{"compound": "In2KSb2", "space_group": "R-3m", "system": "spin-orbit: if heavy", "method": "the bands' velocities (r2SCAN, with PBEsol's spin-orbit correction)", "plasma frequency (r2SCAN, with any SOC correction) [eV]": 1.95}
{"compound": "NbTa3N4", "space_group": "P-6m2", "system": "(11-20) surface", "method": "r²SCAN", "workfunction [eV]": 4.68}
{"compound": "Sn2NaCsSb2", "space_group": "R3m", "method": "r2SCAN+rVV10", "density ρ [g/cc]": 4.90, "energy relative to competing phases [meV atom⁻¹]": 9, "cohesive energy per atom [eV atom⁻¹]": 2.78}
{"compound": "HgGaAlSiAs4", "space_group": "P-421m", "method": "HSE", "phonon MFP at 50% of cumulative κL at 300 K from the HSE06 Boltzmann transport equation [nm]": 202.0, "isotropic average of κl at 300 K in the absence of isotopic disorder (HSE06 Boltzmann transport calculation) [W/m·K]": 7.61, "4ph share of the total scattering rate of heat-carrying phonons at 300 K (HSE06 phonon BTE) [%]": 13.2, "ratio of polycrystalline to single-crystal lattice thermal conductivity for 50 nm grains at 300 K in HSE06 [%]": 36}
{"compound": "BiO2 (bismuth dioxide)", "space_group": "C2/c", "method": "HSE", "calculated smallest direct gap [eV]": 2.40, "calculated E_gap with SO coupling [eV]": 2.33, "expt.": "optical gap = 2.0 eV (at an unstated temperature), optical gap = 2.0 eV (monoclinic, powder, UV-Vis diffuse reflectance)"}
{"compound": "In5As3P2", "space_group": "C2", "method": "r2SCAN+rVV10", "ΔEf [eV atom⁻¹]": -0.35}
{"compound": "CaCuO2", "space_group": "Cmmm", "method": "r2SCAN+U", "calculated E_gap [eV]": 1.37, "expt.": "CaCuO2 (P4/mmm): band gap = 1.5 eV"}
{"compound": "BaAgCuAlSe4", "space_group": "I-4", "method": "r2SCAN+rVV10", "shear elastic modulus [GPa]": 20, "Young's modulus E [GPa]": 53}
{"compound": "SrLaRh2O6", "space_group": "Pmn21", "method": "r²SCAN", "net magnetic moment μ [μB per atom]": 0.10}
{"compound": "Ag2Mg5Sb4", "space_group": "I-42m", "system": "(110) surface", "method": "r²SCAN", "surface energy per unit area [J m-2]": 0.48}
{"compound": "Al2BeSiO6", "space_group": "Pnma", "method": "HSE", "calculated smallest direct gap [eV]": 7.93}
{"compound": "BiCoTh", "space_group": "F-43m", "system": "temperature: 300", "method": "r²SCAN", "κph ∥ c (300 K, BTE, r2SCAN) [W/m·K]": 11.92}
{"compound": "NbSiSb", "space_group": "P4/nmm", "method": "r²SCAN", "principal plasma energy ratio ħω_p,mid/ħω_p,max": 1, "solar absorptance of a flat surface [%]": 52, "luminous transmittance in daylight (10 nm film) [%]": 20, "quasi-static Q_LSPR (−ε1/ε2) at 532 nm": 0.00, "R(532 nm) [%]": 50, "reflectance difference between polarizations at 532 nm [points]": 8}
{"compound": "Bi6Nd14O15", "space_group": "Immm", "method": "r2SCAN+rVV10", "ΔEf [eV atom⁻¹]": -2.94}
{"compound": "Ir3NiLa2", "space_group": "R-3m", "system": "(20-25) surface, nonmagnetic calculation", "method": "r²SCAN", "surface energy per unit area [J m-2]": 1.53}
{"compound": "Ga4ZnSe5", "space_group": "P-3m1", "method": "r2SCAN with independent particles and HSE06's gap, at long wavelengths", "independent-particle birefringence Δn in the long-wavelength limit": 0.008, "index of refraction n(λ → ∞) at the independent-particle level": 2.69}
{"compound": "Nb3V2O6", "space_group": "R3", "method": "r2SCAN+U", "ΔEf [eV atom⁻¹]": -2.41}
{"compound": "La3Ge6N11", "space_group": "P4bm", "system": "gap: HSE06, wavelength: 589, thickness: 500", "method": "an independent-particle absorption spectrum (r2SCAN, shifted to HSE06's gap)", "calculated energy of the absorption threshold above the fundamental gap [eV]": 0.26, "real part of the complex refractive index at 589 nm": 2.34, "Δn(589 nm)": 0.045}
{"compound": "beta-Bi2Pd", "method": "rev-vdW-DF2", "cell volume per atom [Å³/atom]": 24.9, "expt.": "volume = 24.46 Å³/atom (diffraction)"}
{"compound": "Bi8Sn2AuCo9Zr6Hf4", "space_group": "P-4", "system": "temperature: 900, carriers: electrons, doping: 19", "method": "AMSET, without screening, in r2SCAN with spin-orbit coupling", "μn at 900 K from AMSET [cm2/V·s]": 6, "n-type Seebeck coefficient S (10¹⁹ cm⁻³, 900 K, AMSET) [μV/K]": -584, "peak n-type thermoelectric power factor S²σ at 900 K from AMSET [μW/(cm K²)]": 33.2}
{"compound": "Be4TeSe3", "space_group": "I-42m", "method": "r2SCAN+rVV10", "shear elastic modulus [GPa]": 53, "Young's modulus E [GPa]": 128}
{"compound": "Mo2Ti", "space_group": "I4/mmm", "method": "r²SCAN", "B0 [GPa]": 203}
{"compound": "Cr2Ni2Ge2O9", "space_group": "P-3c1", "system": "temperature: 300, mass of: Cr, mass: 27.0", "method": "Boltzmann equation in r2SCAN+U, with Cr's mass set to 27", "remark": "without scattering by spins", "r2SCAN+U Boltzmann-transport lattice thermal conductivity κ_lat at 300 K, averaged over x, y and z, with the mass of one element artificially changed [W/m·K]": 19.74, "κL along the highest-κL direction with one element's mass modified (BTE, r²SCAN+U, 300 K) [W/m·K]": 21.37, "smallest principal value of the lattice thermal conductivity tensor at 300 K from the Boltzmann transport equation with r²SCAN+U and a modified mass for one element [W/m·K]": 18.93, "ratio of κph in the most conductive direction to that in the least conductive at 300 K with one element assigned a different mass (BTE, r2SCAN with Hubbard U)": 1.13, "mean lattice thermal conductivity κl at 300 K with all elements monoisotopic and one assigned a different mass (Boltzmann transport, r2SCAN with a Hubbard U) [W/m·K]": 20.21, "κL along a at 300 K (r2SCAN+U BTE, one element's mass changed) [W/m·K]": 18.93}
{"compound": "Nd3Ni2TaO9", "space_group": "P21/c", "method": "r2SCAN+U", "remark": "4f levels left out", "calculated smallest direct gap [eV]": 3.39}